Simulation summary

ZnMnMgN3 in Cc, No. 9, spins ferromagnetic / optB88-vdW / D(E) averaged from about 0.4 eV below to about 0.4 eV above EF: 0.247 states/eV per atom / degree of spin polarisation around EF: 1.61 % / largest local magnetic moment (spin contribution): 1.662 μB
beta-cristobalite SiO2 in Fd-3m, No. 227, +1.2% uniaxial strain along [001] / PBE+D3(BJ) (remark: doubtful) / hole effective mass mh* harmonically averaged over directions: 1.433 m₀
beta-MnO2 in P42/mnm, No. 136 / PBEsol / D(E) averaged from about 0.2 eV below to about 0.2 eV above EF: 0.230 states/eV per atom / largest local magnetic moment (spin contribution): 2.425 μB [experimental value: ordered moment = 2.34 μB (rutile, for Mn, neutron scattering)]
AlInPAs in Pmm2, No. 25, +2.4% biaxial strain in the (001) plane / revPBE / calculated min. direct gap: 0.902 eV
CdTeMoO6 in P-421m, No. 113, +2% biaxial strain in the (001) plane, other dimensions held / HSE06@PBE / calculated E_gap: 4.6 eV [experimental value: unstrained CdTeMoO6 (tetragonal, P-421m): band gap = 3.59 eV]
ZnCaK2F6 in P4/mmm, No. 123 / PBEsol (remark: doubtful) / hole effective mass mh* harmonically averaged over directions: 1.820 m₀
Bi2Te3 in R-3m, No. 166 / GW (G₀W₀@PBE) / calculated E_gap: 0.5 eV [experimental value: band gap = 0.13 eV (rhombohedral tetradymite, earlier experiments)]
Pd2TeSeS2 in P21, No. 4, at 2 GPa / PBE / D(E) averaged from about 0.4 eV below to about 0.4 eV above EF: 0.387 states/eV per atom
ZnCdMg2O4 in P4mm, No. 99, +0.8% uniaxial strain along [110] / MACE-MPA-0 (machine-learned potential) (remark: without LO-TO splitting) / highest Γ-point phonon frequency: 533 cm^-1
Ga3AlO6 in Cm / MACE-MPA-0 (machine-learned potential) / cell volume per atom: 11 Å³ per atom
SrCaSTe in R3m / HSE06@PBE / calculated E_gap: 2.4 eV
Gd2O3 in P-4m2, No. 115 / HSE06 / largest local magnetic moment (spin contribution): 6.841 μB
IrSr2O2S2 in I4/mmm, No. 139 / MACE-MPA-0 (machine-learned potential) / cell volume per atom: 19 Å³ per atom
rock-salt NbC in Fm-3m, No. 225 / PBE / heat of formation: -0.6 eV per atom [experimental value: formation enthalpy = -138.1 kJ/mol (cubic, 298 K)]
NiFeW4B4 in C2/m, No. 12, +1.5% biaxial strain in the (100) plane / MACE-MPA-0 (machine-learned potential) / cell volume per atom: 11 Å³ per atom
Ta2LiKO6 in Pmm2, No. 25 / PBE / cell volume per atom: 13 Å³ per atom
MoWGeSi3 in Amm2, No. 38 / PBE / cell volume per atom: 14 Å³ per atom
V4GeSn3 in Cm, No. 8 / MACE-MPA-0 (machine-learned potential) / cell volume per atom: 19 Å³ per atom
Ti2HfSr3O9 in P4/mmm, No. 123, at 4 GPa / PBE / average electron effective mass: 0.64 m₀
MoWTe4 in Pmmn, No. 59 / HSE06@PBE / calculated min. direct gap: 1.285 eV
Bi4CdTe7 in P-3m1, No. 164 / GFN1-xTB (tight binding) / bulk modulus K: 72 GPa
HfSi2GeO8 in P-1, No. 2, at 12 GPa / PET-OMat-S (machine-learned potential) / cell volume per atom: 9 Å³ per atom
CrB-type YSi / PBEsol / heat of formation: -0.9 eV per atom [experimental value: formation enthalpy = -135 kJ/mol (298 K)]
Cr2Mo4CN in P-3m1, No. 164, on the lattice of Ti4Cr2CN / PBE (remark: doubtful) / mean nearest-neighbour distance: 2.268 angstrom / average distance from the Mo site to its 3 nearest neighbors: 2.116 angstrom